Simulation summary

CdCoO2 (space group Pmmm)
functional: SevenNet-l3i5 (machine-learned potential)
average volume per atom: 12.0 Å³ per atom

antifluorite beryllium carbide, +3% uniaxial deformation along [110]
functional: GGA-PBEsol
average volume per atom: 6.9 Å³ per atom
measured: unstrained Be2C (Fm-3m): volume 6.77 Å³/atom (diffraction)

rhombohedral ordered HgSe0.25Te0.75 (space group #160), -0.5% uniaxial deformation along [0001]
functional: GGA-PBE
average volume per atom: 35.4 Å³ per atom

rhombohedral Rb2Cs2PBr (space group #166)
functional: PET-MAD-S 1.6 (machine-learned potential)
average volume per atom: 49.1 Å³ per atom

cristobalite-like boron phosphate
functional: r²SCAN
average volume per atom: 10.5 Å³ per atom
measured: volume 10.38 Å³/atom (diffraction)

rhombohedral aluminum oxide (Al2O3) (space group #160), (0001)-plane biaxial strain: -0.75%
functional: SevenNet-l3i5 (machine-learned potential)
average volume per atom: 9.2 Å³ per atom
measured: unstrained Al2O3 (R-3c): volume 8.50 Å³/atom (diffraction)

monoclinic ordered NiGe0.125Si0.875 (space group #8)
functional: GGA-PBEsol
average volume per atom: 12.0 Å³ per atom

Pb4C3Ge (space group Cm)
functional: GGA-PBEsol
average volume per atom: 20.3 Å³ per atom

WMoS2Se2 (space group P-6m2)
functional: PBE+D3(BJ)
average volume per atom: 18.5 Å³ per atom

triclinic HfNF (space group #2), (001)-plane biaxial strain: +1%
functional: GGA-PBE
average volume per atom: 13.9 Å³ per atom

Ge2Bi2Te5 (space group R3m), -0.5% uniaxial strain along [1-100]
functional: LDA
average volume per atom: 30.2 Å³ per atom

Zn5S3Se2 (space group R3m)
functional: GGA-PBE
average volume per atom: 21.4 Å³ per atom

LiNiO2 (space group P4/mmm), -0.75% biaxial strain in the (110) plane
functional: SevenNet-0 (machine-learned potential)
average volume per atom: 8.4 Å³ per atom

rock-salt NbC (space group Fm-3m), +1.5% biaxial strain in the (001) plane
functional: GGA-PBE
average volume per atom: 11.5 Å³ per atom
measured: unstrained NbC (Fm-3m): volume 11.16 Å³/atom (diffraction)

WMoIrPt (space group Pmm2), -1% uniaxial strain along [001]
functional: GGA-PBE
average volume per atom: 15.2 Å³ per atom

rutile titania (space group #136)
functional: GGA-PBE
average volume per atom: 10.6 Å³ per atom
measured: volume 10.39 Å³/atom (diffraction)